First-principles data

formula; symmetry; case; theory; volume [Å³/atom]; observed
In2AlAsSb2; F222; -; PET-OMat-S (machine-learned potential); 25.2; -
AgZn2GaS4; Pmn21; -; PBEsol; 20.1; -
Ba2PbZr3O9; P4/mmm, No. 123; at 5 gigapascals; r2SCAN; 14.3; -
Mg2ZnO3; P-3m1; -; MACE-MPA-0+D3(BJ) (machine-learned potential); 9.5; -
orthorhombic lithium magnesium nitride; -; (100) biaxial strain, ε = -3%; PBEsol; 9.9; -
Ba2Cu2PSb; P-6m2, No. 187; (0001) biaxial strain, ε = -1%; PET-OMat-S (machine-learned potential); 26.4; -
ZrO2 (zirconium oxide); C2/m, No. 12; -; rigid-ion Morse (force field); 15.1; ZrO2 (P21/c): volume 11.88 Å³/atom (diffraction)
Li3Fe3PdO8; R-3m, No. 166; -; r2SCAN; 9.8; -
ordered Sn1.5Ge0.5C; I-4m2, No. 119; -; PET-MAD-S 1.6 (machine-learned potential); 19.6; -
tausonite (strontium titanium oxide); -; at 3 gigapascals; MACE-MPA-0 (machine-learned potential); 12.1; SrTiO3 (Pm-3m) at ambient pressure: volume 11.91 Å³/atom (diffraction)
Zr2Ta5C7; C2/m, No. 12; uniaxially strained by -1.6% along [001]; MACE-MPA-0 (machine-learned potential); 11.5; -
NbSiC2; P3m1, No. 156; (0001) biaxial strain, ε = -1%; PBEsol; 12.0; -
ordered Mg0.5Zn0.5O; P3m1, No. 156; uniaxially strained by -1.5% along [11-20]; PET-OMAD-S (machine-learned potential); 11.8; -
GeSnSTe; P4/mmm; -; r2SCAN; 25.9; -
InGa3Te4; P3m1; +1% biaxial strain in the (0001) plane; PBE+D3(BJ); 31.6; -
La2CoAlO6; P4/mmm, No. 123; at 4 gigapascals; PBE; 10.9; -